Simulation summary

Ag2CO3 (C2/m) / PET-MAD-S 1.6 (machine-learned potential) / atomic volume: 13 Å3/atom [measured: Ag2CO3 (P21/m): volume 12.57 Å³/atom (diffraction)]
Sc2Sn2O7 (Fd-3m), at 12 GPa / PBE / atomic volume: 11 Å3/atom
HfSnO4 (P-4m2) / LDA / atomic volume: 11 Å3/atom
ordered SrHf0.5Zr0.5O3 (Fm-3m) / MACE-MPA-0 (machine-learned potential) / atomic volume: 14 Å3/atom
WP2 (Cmc21) / PBEsol / atomic volume: 14 Å3/atom [measured: volume 14.64 Å³/atom (diffraction)]
ordered W0.5Mo0.5N (Cc), (010) plane strained biaxially by +1% / PBEsol / atomic volume: 10 Å3/atom
FeSi-type RuSi (P213), -0.75% biaxial strain in the (001) plane / PBEsol / atomic volume: 13 Å3/atom
Ti5CN4 (R-3m) / RPBE / atomic volume: 10 Å3/atom